DFT results

In experiments on EuGe2Zn2 (I4/mmm), the saturation moment per atom is 1.32 μB (powder, in a saturating field, 2 K, magnetization at 5.5 T).
Task: estimate the DFT (r2SCAN) result for tetragonal EuGe₂Zn₂ [I4/mmm, #139].
Answer: net moment 1.4 μB/atom